crystal & symmetry & functional & resistivity at 300 K [μΩ cm] & expt. \\
\hline
PrCo2B2 & I4/mmm & r2SCAN meta-GGA & 18.0 & - \\
Ni4GeSi3 & P2_1/m & DFT (PBEsol) & 9.9 & - \\
Fe4Ni5 & I4/mmm & DFT (PBEsol) & 2.7 & - \\
LaRuGe & P4/nmm & r2SCAN meta-GGA & 68.0 & - \\
LaMnSi2 & Cmcm & DFT (PBEsol) & 260.0 & - \\
Cu4Ge & I4/m & r2SCAN meta-GGA & 6.7 & - \\
Y3Ni4B4C3 & I4/mmm & r2SCAN meta-GGA & 34.0 & - \\
Er2CdGe2 & P4/mbm & r2SCAN meta-GGA & 37.0 & - \\
Ca4Ir7Sb6 & Im-3m & PBEsol + spin-orbit coupling & 120.0 & - \\
TaW7 & P4/mmm & PBEsol + spin-orbit coupling & 5.9 & - \\
TaW3 & Immm & PBEsol + spin-orbit coupling & 4.5 & - \\
Zr4C2SbSe & P-6m2 & PBEsol + spin-orbit coupling & 25.0 & - \\
YNi2B2C & I4/mmm & r2SCAN meta-GGA & 34.0 & resistivity 36 μΩ cm (single crystal, 300 K) \\
Fe7Ir & P4/mmm & DFT (PBEsol) & 15.0 & - \\
YZnSn & P6_3/mmc & r2SCAN meta-GGA & 32.0 & - \\
ZrNbB4 & P6/mmm & r2SCAN meta-GGA & 6.6 & - \\
Mn3Co4As & I4/mmm & DFT (PBEsol) & 26.0 & - \\
TmMgIn & P-62m & r2SCAN meta-GGA & 27.0 & - \\
PtAg3 & Pm-3m & PBEsol + spin-orbit coupling & 3.2 & - \\
La3Mg2Ag3In & Amm2 & r2SCAN meta-GGA & 88.0 & - \\
BaLa2Te3 & P-3m1 & r2SCAN meta-GGA & 57.0 & - \\
YPd2Si2 & I4/mmm & r2SCAN meta-GGA & 14.0 & - \\
Y4SiSe2S & P2/m & r2SCAN meta-GGA & 24.0 & - \\
CuAuSn & I4/mmm & r2SCAN meta-GGA & 11.0 & - \\